{"formula": "IPPd2Sb2", "sg": "P21, monoclinic", "xc": "r2SCAN meta-GGA", "volume [Å³ per atom]": 22}
{"formula": "aluminium antimonide", "case": "uniaxially strained by -2.4% along [110]", "experimental value": "unstrained AlSb (F-43m): volume 28.86 Å³/atom (diffraction)", "xc": "PET-MAD-S 1.6 (machine-learned potential)", "volume [Å³ per atom]": 29}